Computed values

## Hf8C3N3 [Cm], Cm order with 67% unlike pairs
SevenNet-0 (machine-learned potential) results
Debye temperature derived from elastic moduli: 360.9 K

## HfSi3O8 [C2]
DFT-PBE results
remark: doubtful
directional harmonic mean hole mass ⟨1/mh*⟩⁻¹: 2.215 m_e

## GaAlBSb3 [Cm]
DFT-r2SCAN results
DOS near EF (about ±0.4 eV): 0.283 states/eV per atom

## ZrGeO4 [Pmn2_1]
rigid-ion Morse (force field) results
bulk modulus B0: 270 GPa
observed: ZrGeO4 (I41/a): bulk modulus = 238 GPa (high-pressure angle-dispersive powder X-ray diffraction)

## tetragonal BaTiO3 [P4mm], uniaxial ε_[110] = +2.4%, ε⊥ = 0
GW (G0W0@PBE) results
theoretical smallest direct gap: 3.549 eV
observed: unstrained BaTiO3 (tetragonal, P4mm): smallest direct gap = 3.13 eV (single crystal, 298 K, from k^2 extrapolation, optical absorption edge)

## BaHfSi3O9 [P-6c2]
DFT-PBEsol results
atomic volume: 14.1 Å^3/atom
observed: volume = 14.20 Å³/atom (diffraction)

## HfGa [P-6m2]
MACE-MPA-0 (machine-learned potential) results
atomic volume: 19.6 Å^3/atom
observed: HfGa (Pbcm): volume = 18.35 Å³/atom (diffraction)

## Ta3Cr3Ga2 [Pmm2]
DFT-PBE results
atomic volume: 15.1 Å^3/atom

## MgHg3S4 [Amm2]
PET-MAD-S 1.6 (machine-learned potential) results
bulk modulus B0: 55 GPa

## Zr3P2S3 [P-62m], under uniaxial strain of -0.5% in the [0001] direction
LAK results
DOS near EF (about ±0.2 eV): 0.144 states/eV per atom

## Li7BiO6 [R3]
PBE0@PBE results
theoretical smallest direct gap: 4.556 eV

## Lu2CoIn3 [P6_3/mmc], under uniaxial strain of -1.2% in the [0001] direction
DFT-PBEsol results
unit-cell edge length a: 5.765 Å
lattice constant c: 8.544 Å
D_calc: 10.18 g/cm3
mean distance to the closest neighbouring atom: 2.832 Å
shortest In–X distance (X in the first shell): 2.696 Å
d_max from In to its first coordination shell: 3.327 Å